First-principles data

GGA-PBEsol predicts that stannite SnMnCu₂S₄ ((001) biaxial strain, ε∥ = +2.25%, ε⊥ = 0) has a net moment of 0.61 μB/atom. As measured, unstrained SnMnCu2S4 (I-42m) has a saturation moment per atom of 0.5875 μB (in a saturating field, 1.4 K, vibrating-sample magnetometry).

vdW-DF-C09 gives Mg3CuO4 in C2/m a net moment of 0.12 μB/atom.

GGA-PBEsol gives CoLi₄F₇ in No. 216 a net moment of 0.33 μB/atom.

LDA predicts that CuMgO₂ in No. 156 (ordered P3m1 structure with 25% unlike-atom pairs) has a net moment of 0.00 μB/atom.

HSE predicts that NdO in No. 225 has a net moment of 1.79 μB/atom.

r2SCAN+rVV10 predicts that NiPdLa₄O₈ in No. 12 (3 GPa) (remark: not the ground state) has a net moment of 0.14 μB/atom.

SCAN predicts that CrNaTeS₄ in No. 10 (uniaxial [010] strain of -4.5%) has a net moment of 0.43 μB/atom.

GGA-PBE predicts that FeLiPO₄ in No. 62 (biaxially strained by +0.8% in the (100) plane) (remark: not the ground state) has a net moment of 0.57 μB/atom. Experiment gives unstrained FeLiPO4 (orthorhombic olivine, Pnma) a saturation moment per atom of 0.6286 μB (single crystal, in a saturating field, 5 K, pulsed-field magnetization).